With r2SCAN+rVV10, we obtain for gamma-copper monoiodide (F-43m) a frequency of the q = 0 transverse optical mode of 138 cm-1. In the lab, it shows a zone-centre TO phonon of 124 cm⁻¹ (zincblende). Calculations on CaZn2 intermetallic (Imma) with PBE0 yield a bulk modulus B_0 of 44 GPa. Calculations on Ba2ZrS4 (I4/mmm) (on the r2SCAN+rVV10 structure) with G0W0 from r2SCAN, plus r2SCAN's shift by spin-orbit coupling yield a computed direct band gap of 1.92 eV. Calculations on cubic barium difluoride (Fm-3m) with BLYP (remark: of the electrons alone, at long wavelengths) yield an index of refraction (n) of 1.51 and a linear birefringence of 0.000. When it is measured, the refractive index is 1.45 (IR window material). With B3LYP, we obtain for yttrium nickel borocarbide (I4/mmm) a magnetic moment per atom of 0.00 μB/atom. Calculations on cotunnite-type plumbous bromide (at the r2SCAN+rVV10 geometry) with G0W0 from HSE06 yield a computed direct band gap of 5.01 eV. In the lab, PbBr2 (Pnma) shows an optical gap of 3.97 eV (8 K, polarized reflectance). With HSE06, we obtain for Sc5Sn3 (P63/mcm) a magnetic moment per atom of 0.05 μB/atom. With vdW-DF2, we obtain for Ti2GeC MAX phase (P63/mmc) a length of lattice vector a of 3.169 angstrom and a c of 13.148 angstrom. As measured, Ti2GeC (P63/mmc) has a = 3.07, c = 12.93 Å (MAX phase). With MS2, we obtain for orthorhombic molybdenum hemicarbide a ΔH_f of -0.07 eV per atom. When Mo2C (Pbcn) is measured, the formation enthalpy is -52.3 kJ/mol, or -0.181 eV/atom (orthorhombic, 298 K). Calculations on rocksalt silver monochloride with r²SCAN (remark: of the electrons alone, at long wavelengths) yield an index of refraction (n) of 2.13 and a linear birefringence of 0.000. Experimentally, AgCl (Fm-3m) has a refractive index of 2.071 (cubic, 293 K). With r²SCAN, we obtain for sanmartinite (zinc tungsten oxide) an aggregate shear modulus of 56.3 GPa, an E (polycrystalline average) of 151 GPa, a Poisson's ratio of a randomly oriented polycrystal of 0.344, a second-order elastic constant C11 of 240 GPa, a second-order elastic constant C12 of 114 GPa and a second-order elastic constant C13 of 126 GPa. Calculations on the niobium aluminum carbide Nb4AlC3 (P63/mmc) with BEEF-vdW yield a ΔH_f of -0.56 eV per atom. With LDA, we obtain for beta-plumbous fluoride a bulk modulus B_0 of 88 GPa. Experiment gives it a bulk modulus of 60.17 GPa (fluorite, 298 K, adiabatic, from single-crystal elastic constants, resonance). With r2SCAN+D4, we obtain for Nb5Ga3 intermetallic (I4/mcm) a length of lattice vector a of 10.298 angstrom and a c of 5.042 angstrom. Experiment gives it a = 10.306, c = 5.07 Å (W5Si3 type). Calculations on spinel-type potassium cadmium cyanide with r2SCAN+D3 yield a bulk modulus B_0 of 18 GPa. Calculations on cubic Y2O3 (Ia-3) with vdW-DF3-opt2 yield a cell volume per atom of 14.9 A^3/atom. Measurements on it find a volume of 14.87 Å³/atom (diffraction). With HSE06, we obtain for α-tristrontium phosphate (R-3m) a second-order elastic constant C33 of 183 GPa, a second-order elastic constant C44 of 40.4 GPa and a second-order elastic constant C66 of 40.7 GPa. With revPBE+D3, we obtain for FeSi-type manganese silicide a computed band gap of 0.00 eV. In the lab, it shows a band gap of 0 eV (a metal, no gap). With r2SCAN-L, we obtain for rocksalt columbium carbide (Fm-3m) (remark: the same as without the splitting, since it is a metal in r²SCAN-L) a maximum Gamma-point phonon wavenumber with the LO-TO correction of 506 cm-1. Calculations on magnesium ferrite (Imma) with r2SCAN+rVV10 (remark: without LO-TO splitting) yield an ω_max(Γ) of 686 cm-1. Calculations on BaCuB2O5 (C2) with r2SCAN0 yield a ΔH_f of -2.51 eV per atom. Calculations on malayaite (CaSnSiO5) with RPBE yield a cell volume per atom of 13.1 A^3/atom. As measured, CaSnSiO5 (C2/c) has a volume of 12.17 Å³/atom (diffraction). Calculations on half-Heusler titanium nickel stannide (F-43m) with vdW-DF3-opt2 yield a length of lattice vector a of 5.906 angstrom. When TiNiSn (F-43m) is measured, a = 5.93 Å (half-Heusler, MgAgAs type). With r2SCAN+rVV10, we obtain for FeGe2 (I4/mcm) a ΔH_f of 0.06 eV per atom.